Crystal	Symmetry	Case	Theory	Remark	Result	measured
VMoO5	I4mm, #107	-	r2SCAN	-	average DOS within approximately ±0.2 eV of the Fermi level 0.290 states/eV per atom	-
ZnSiO3	C2/m, #12	-	PBE	-	calculated E_g 2.64 eV	-
ScHfMo2Ga2	Amm2, #38	-	PBEsol	-	volume per atom 17.1 A^3/atom	-
Hf2PtNiGe2	P-4m2, #115	-	PBEsol	-	calculated minimum direct energy gap 0.639 eV	-
Al3SbAs2O12	C2, #5	-	SevenNet-l3i5 (machine-learned potential)	-	bulk modulus K 28 GPa	-
Sr2NbTiO6	P4/mmm	+1.5% shear strain between [110] and [001]	optB88-vdW	-	average DOS within approximately ±0.2 eV of the Fermi level 0.201 states/eV per atom; energy difference ΔE with respect to the unstrained lattice 0.820 meV per atom; stress in shear 1.356 GPa	-
Nb2MnSi6	C222	+1% biaxial strain in the (001) plane	MACE-MPA-0 (machine-learned potential)	-	volume per atom 14.0 A^3/atom	-
Y2ZrO5	C2/c, #15	-	WC	-	conduction-band effective mass 2.41 m₀	-
KLiTa2O6	R3, #146	at 1.5 gigapascals	revPBE	-	volume per atom 12.7 A^3/atom	-
LaBiAl2O6	R32, #155	-	PBE	-	lowest zone-center optical phonon frequency (negative if imaginary) -87.64 1/cm	-
Ga3Al3As2Sb4	Cm, #8	(100) in-plane biaxial strain of -2.4%, no out-of-plane cell relaxation	MS2	-	calculated E_g 0.59 eV	-
RuIr3Ni2Si3	P3m1, #156	-	MACE-MPA-0 (machine-learned potential)	-	volume per atom 14.4 A^3/atom	-
TaIrSi2	Pmc21, #26	-	PBEsol	-	density ρ 12.41 g cm⁻³; mean nearest-neighbour (NN) spacing 2.413 Å; lattice parameter a 4.012 Å; unit-cell edge length b 4.641 Å; unit cell dimension c 6.170 Å; mean distance d_avg of the 7 nearest atoms from the Ta site 2.597 Å	-
Pt2Cu	I4/mmm	-	PBE	-	average DOS within approximately ±0.2 eV of the Fermi level 1.201 states/eV per atom; ⟨v_F⟩ 3.508 10⁵ m/s	-
HfTiZr2S8	C222	-	AM05	-	ΔH_f -1.45 eV per atom	-
TaReSe4	P-6m2, #187	at 2 gigapascals	revPBE	-	average DOS within approximately ±0.2 eV of the Fermi level 0.721 states/eV per atom	-
YNbO4	Cmmm, #65	-	PBE	-	hole effective mass (harmonic mean over directions) 2.299 m₀	-
21R-SiC	R3m, #160	-0.8% isotropic strain within the (10-10) plane	GFN1-xTB (tight binding)	-	calculated E_g 2.13 eV	unstrained SiC (21R, R3m): band gap = 2.86 eV (4.2 K, indirect, exciton gap (exciton binding energy not added))
CaBaH4	P-6m2, #187	-	PET-MAD-S 1.6 (machine-learned potential)	-	lowest zone-center optical phonon frequency (negative if imaginary) -454.2 1/cm	-
MgCo2Sn2S2	C2/m, #12	-3% isotropic strain within the (001) plane	PBE	-	distance from Sn to its farthest first-shell neighbor 3.109 Å; lattice strain perpendicular to the (001) planes 3.007 %	-
MnCuCd2	P4/mmm, #123	-	MACE-MPA-0 (machine-learned potential)	without LO-TO splitting	highest optical phonon frequency at Γ 183 1/cm	-
Ag5VF8	C2, #5	-	r2SCAN	-	largest single-site spin moment (m_max) 1.860 Bohr magnetons	-
Al4PAs3	Pmm2, #25	(001) in-plane biaxial strain of -2.4%, no out-of-plane cell relaxation	PBEsol+D3(BJ)	-	hole effective mass (harmonic mean over directions) 0.394 m₀; energy difference ΔE with respect to the unstrained lattice 14.78 meV per atom; direction-averaged in-plane stress σ_ip (positive for tension) -4.747 GPa	-
MgPd3	Pm-3m, #221	at the lattice parameters of MgAg3	PBE+SOC	-	calculated E_g 0.00 eV	-
Pb4S3Se	Cmmm	+1.5% biaxial strain in the (001) plane	LDA	-	calculated E_g 0.00 eV	-
In4P2AsSb	Amm2, #38	-	r2SCAN	-	bulk modulus K 57 GPa	-
BaCaTi2O6	P4/mmm	+2.4% biaxial strain in the (110) plane	LDA	-	lattice strain perpendicular to the (110) planes -1.493 %	-
SrSnTi2O6	P4/mmm, #123	-	SevenNet-0 (machine-learned potential)	-	lowest zone-center optical phonon frequency (negative if imaginary) -188.4 1/cm	-
As2SiO5	Cmc21	-	LDA	-	calculated minimum direct energy gap 2.584 eV	-
anatase TiO2	I41/amd, #141	at 9 gigapascals	GFN1-xTB (tight binding)	-	volume per atom 9.5 A^3/atom	TiO2 (I41/amd) at ambient pressure: volume = 11.36 Å³/atom (diffraction)
h-BN	P63/mmc, #194	uniaxial [1-100] strain of +2%, laterally clamped	HSE06@PBE	-	calculated E_g 4.70 eV	unstrained BN (hexagonal, P63/mmc): band gap = 6.4 eV (approximate)
SiGe	P63/mmc, #194	-	GFN1-xTB (tight binding)	-	volume per atom 18.6 A^3/atom	-